rhombohedral KCN (R3m), at a pressure of 5 GPa | BLYP | me* 0.88 m_e
orthorhombic Cd3Hg2S4Te (Imm2) | HSE | computed Eg^dir 0.747 eV
cubic K2HfPoO6 (Fm-3m) | PET-MAD-S 1.6 (machine-learned potential) | bulk modulus B0 158 GPa
rhombohedral Pt3AuSi6 (R-3m) | r²SCAN | DOS within ~0.2 eV of EF 0.165 states/eV per atom
Mg2Hg2SSe3 (R3m), -1.5% uniaxial strain along [1-100] | r²SCAN | volume 27 Å^3/atom
monoclinic Hf3ZrPd4Ge4 (Pm), ε_biax = +1% in the (001) plane, all other strains zero | HSE | ΔE vs. the undeformed cell 3.845 meV atom⁻¹ | average in-plane stress (tensile positive) 3.562 GPa
Ba2PdO2F2 (I4/mmm) | GGA-PBEsol | DOS within ~0.2 eV of EF 0.530 states/eV per atom
cubic Cs2SnF6 (Fm-3m) | r²SCAN | me* 0.71 m_e
rhombohedral LiNaPb2Cl6 (R3), R3 ordering, 100% unlike pairs | PBE0 | computed E_gap 5.6 eV
tetragonal ZrTiO4 (I4_1md) | HSE | computed E_gap 3.9 eV [measured: ZrTiO4 (alloy, Pbcn): band gap = 3.65 eV (diffuse reflectance at room temperature)]
monoclinic ZnInGaSe2Te2 (C2) | DFT-LDA (remark: doubtful) | me* 0.10 m_e
tetragonal Sr2Ti2As2OF2 (I4/mmm) | GGA-PBEsol | DOS within ~0.2 eV of EF 0.405 states/eV per atom